TlSbF6 (R-3): theory against experiment

### Lattice constant c
| source | value | notes |
|---|---|---|
| DFT (r2SCAN) | 7.719 Å | calculated |
| DFT (PBEsol) | 7.672 Å | calculated |
| hybrid DFT (HSE06) | 8.049 Å | calculated |
| lab | 7.95 Å | powder X-ray diffraction |

### Lattice constant a
| source | value | notes |
|---|---|---|
| hybrid DFT (HSE06) | 7.821 Å | calculated |
| DFT (PBEsol) | 7.66 Å | calculated |
| lab | 7.67 Å | powder X-ray diffraction |